Calculated properties

Ca14CuHgO16 (Pmmm, No. 47) by r2SCAN+U => frequency of the highest optical mode at q = 0 neglecting LO–TO splitting 497 1/cm
monoclinic Lu2O3 by r2SCAN meta-GGA => frequency of the highest optical mode at q = 0 neglecting LO–TO splitting 641 1/cm, frequency of the most intense Raman mode in the 120–400 cm⁻¹ range 294 1/cm, absolute Raman efficiency of the dominant line in the 120–400 cm⁻¹ window 30.5 10⁻⁹ per cm and steradian, fraction of the full spectrum's integrated Raman intensity due to the strongest line from 120 to 400 cm⁻¹ 12 %, Raman efficiency summed over all non-longitudinal modes between 120 and 400 cm⁻¹ 64.9 10⁻⁹ per cm and steradian; vs lab value: Lu2O3 (Ia-3): highest zone-centre phonon 612 cm⁻¹ (Raman)
Sr2Ru3O8 (C2/m, No. 12) by r2SCAN meta-GGA => frequency of the highest optical mode at q = 0 neglecting LO–TO splitting 620 1/cm, strongest IR peak intensity normalized to the sum of all IR intensities 30 %, maximum IR mode intensity 3532 km/mol per formula unit, volume-normalised total infrared band strength 66.12 km/mol per Å³
Y3Rh6Ga5 (Pmmn, No. 59) by r2SCAN meta-GGA => frequency of the highest optical mode at q = 0 neglecting LO–TO splitting 251 1/cm, min. optical phonon freq. 62 1/cm, frequency of Y vibrating in phase with its periodic images 145.4 1/cm
BaGa(BO3)F2 (P63/m, No. 176) by r2SCAN meta-GGA => frequency of the highest optical mode at q = 0 neglecting LO–TO splitting 1286 1/cm, frequency of the most intense Raman mode in the 120–400 cm⁻¹ range 167 1/cm, absolute Raman efficiency of the dominant line in the 120–400 cm⁻¹ window 20.1 10⁻⁹ per cm and steradian, fraction of the full spectrum's integrated Raman intensity due to the strongest line from 120 to 400 cm⁻¹ 16 %, Raman efficiency summed over all non-longitudinal modes between 120 and 400 cm⁻¹ 41.0 10⁻⁹ per cm and steradian
TlCrO3 (Pnma, No. 62) by r2SCAN+U+rVV10 => frequency of the highest optical mode at q = 0 neglecting LO–TO splitting 653 1/cm, strongest IR peak intensity normalized to the sum of all IR intensities 16 %, maximum IR mode intensity 702 km/mol per formula unit, volume-normalised total infrared band strength 77.77 km/mol per Å³
Ba3Sc4O9 (R-3m, No. 166) by r2SCAN meta-GGA => frequency of the highest optical mode at q = 0 neglecting LO–TO splitting 728 1/cm
CsH2PO2 (Pnma, No. 62) by r2SCAN meta-GGA => frequency of the highest optical mode at q = 0 neglecting LO–TO splitting 2326 1/cm, frequency of the most intense Raman mode in the 700–1400 cm⁻¹ range 1053 1/cm, absolute Raman efficiency of the dominant line in the 700–1400 cm⁻¹ window 51.1 10⁻⁹ per cm and steradian, fraction of the full spectrum's integrated Raman intensity due to the strongest line from 700 to 1400 cm⁻¹ 16 %, Raman efficiency summed over all non-longitudinal modes between 700 and 1400 cm⁻¹ 91.9 10⁻⁹ per cm and steradian
Ba(BF4)F (P21/m, No. 11) by r2SCAN meta-GGA => frequency of the highest optical mode at q = 0 neglecting LO–TO splitting 1167 1/cm, frequency of the most intense Raman mode in the 120–400 cm⁻¹ range 196 1/cm, absolute Raman efficiency of the dominant line in the 120–400 cm⁻¹ window 7.2 10⁻⁹ per cm and steradian, fraction of the full spectrum's integrated Raman intensity due to the strongest line from 120 to 400 cm⁻¹ 14 %, Raman efficiency summed over all non-longitudinal modes between 120 and 400 cm⁻¹ 26.2 10⁻⁹ per cm and steradian
CaPt2AlSi (P4/nmm) by r2SCAN meta-GGA => frequency of the highest optical mode at q = 0 neglecting LO–TO splitting 357 1/cm, min. optical phonon freq. 59 1/cm, frequency of Ca vibrating in phase with its periodic images 169.8 1/cm
CsSm2CuSe4 (Cmcm, No. 63) by r2SCAN+rVV10 => frequency of the highest optical mode at q = 0 neglecting LO–TO splitting 205 1/cm
monazite-type YPO4 by r2SCAN meta-GGA => frequency of the highest optical mode at q = 0 neglecting LO–TO splitting 1113 1/cm, relative contribution of the most intense infrared peak in the range 770–1250 cm⁻¹ to the total intensity of the whole spectrum 18 %, integrated intensity of the strongest infrared band in the 770–1250 cm⁻¹ region 846 km/mol per formula unit, ΣI_IR/V (770–1250 cm⁻¹) 40.58 km/mol per Å³; vs lab value: YPO4 (I41/amd): highest zone-centre phonon 1058 cm⁻¹ (Raman)